Computed values

BeAl2S4 (Fd-3m) by r²SCAN => formation energy per atom -1.23 eV per atom
BaO<sub>4</sub>SrTh (#36) by r²SCAN => volume 18.2 Å^3/atom
RbAuI4 (P21/c) by HSE => calculated smallest direct band-gap energy E<sub>g</sub>,dir 1.89 eV, D<sub>calc</sub> 4.83 g/cm^3, formation energy with respect to competing phases -4 meV per atom
Bi<sub>2</sub>LuMgRh<sub>4</sub> (#166) by r²SCAN => D<sub>calc</sub> 12.03 g/cm^3, energy of cohesion 4.46 eV per atom, DOS at E<sub>F</sub> 0.81 per eV per atom
AuF<sub>9</sub>Ni<sub>2</sub>Rb<sub>3</sub> (#123) by r2SCAN+U => largest atomic magnetic moment 1.73 Bohr magnetons, volume magnetization μ<sub>0M</sub> 0.00 T, E(lowest non-FM order) − E(FM) -63 meV per magnetic atom
CuF<sub>4</sub>Mo (#109) by a study of an altermagnet's splitting in HSE06 (with r2SCAN+U's k-mesh correction) => mean AM spin splitting at the HSE06 level 0.012 eV
Li2La2Ge3 (Cmcm) by r²SCAN => formation energy per atom -0.81 eV per atom
rubidium tetraselenotungstate (#62), compare: mixture by PBEsol against the same mixture => E(compound) − E(competing-phase mixture) in PBEsol -3 meV per atom
Ca<sub>3</sub>Li<sub>2</sub> (#166) by r2SCAN+rVV10 => volume 34.3 Å^3/atom
Li<sub>3</sub>NaP<sub>2</sub>Sr (#160) by r²SCAN => volume 19.6 Å^3/atom
Na<sub>2</sub>Nb<sub>4</sub>O<sub>11</sub> (#8) by the RPA on the volume (on PBEsol's orbitals) => RPA atomic volume 11.76 Å^3/atom; vs lab value: Na2Nb4O11 (C2/c): volume = 12.01 Å³/atom (diffraction)
CuMn<sub>2</sub>Te<sub>4</sub>Tl (#46) by r2SCAN+rVV10 => volume 26.4 Å^3/atom
CdCo<sub>2</sub>Sc<sub>3</sub> (#123) by r²SCAN => formation energy per atom -0.34 eV per atom
cobalt antimony sulfide (#198) by GGA-PBE => formation energy per atom -0.35 eV per atom
AsBa<sub>2</sub> (#122) by r2SCAN+rVV10 => D<sub>calc</sub> 4.73 g/cm^3, formation energy with respect to competing phases 17 meV per atom, energy of cohesion 3.63 eV per atom, DOS at E<sub>F</sub> 0.18 per eV per atom
RuP3 (Im-3) by GGA-PBE => volume 16.4 Å^3/atom
ErPdB4 (Pmma) by r²SCAN => formation energy per atom -0.57 eV per atom
sodium hydrogen difluoride (#166) by GGA-PBE => volume 12.5 Å^3/atom; vs lab value: volume = 11.98 Å³/atom (diffraction)
gallium(III) oxide (#62), without spin polarization by GGA-PBE => formation energy per atom -1.49 eV per atom; vs lab value: Ga2O3 (monoclinic, C2/m): formation enthalpy = -1089.1 kJ/mol (298 K)
AgCaPb (#62) by r²SCAN => net magnetization 0.00 μ_B/atom
ScIr3B2 (P6/mmm) by r²SCAN => shear modulus 150.1 GPa, modulus of elasticity in tension 380 GPa
CdCsGaS<sub>3</sub> (#17) by r²SCAN => volume 29.8 Å^3/atom
CrTiO3F (Cc) by GGA-PBE => formation energy per atom -2.65 eV per atom
vanadium(V) oxide (#12) by r2SCAN+rVV10 => shear modulus 30 GPa, modulus of elasticity in tension 77 GPa
magnesium arsenide (#115) by BEEF-vdW => net magnetization 0.00 μ_B/atom
Co<sub>2</sub>Fe<sub>3</sub>Y (#44) by r²SCAN => largest atomic magnetic moment 3.20 Bohr magnetons, volume magnetization μ<sub>0M</sub> 1.51 T, modulus of the electron spin polarization P(E<sub>F</sub>) 54 %, E(lowest non-FM order) − E(FM) 197 meV per magnetic atom
sodium aurate (#63) by r2SCAN+rVV10 => formation energy per atom -0.86 eV per atom
ordered Ba<sub>0.5</sub>Ca<sub>0.5</sub>Te<sub>2</sub> (#125) by GGA-PBE => net magnetization 0.00 μ_B/atom
OV<sub>4</sub>Zn<sub>2</sub> (#123) by HSE => calculated bandgap energy 0.00 eV
Cl<sub>6</sub>Cs<sub>2</sub>MnPb (#225) by r²SCAN => D<sub>calc</sub> 3.97 g/cm^3, formation energy with respect to competing phases 5 meV per atom, energy of cohesion 3.39 eV per atom
Ag<sub>2</sub>MnO<sub>6</sub>Te (#163) by r²SCAN => volume 12.7 Å^3/atom
BCaRh<sub>2</sub>Si (#63) by r²SCAN => formation energy per atom -0.72 eV per atom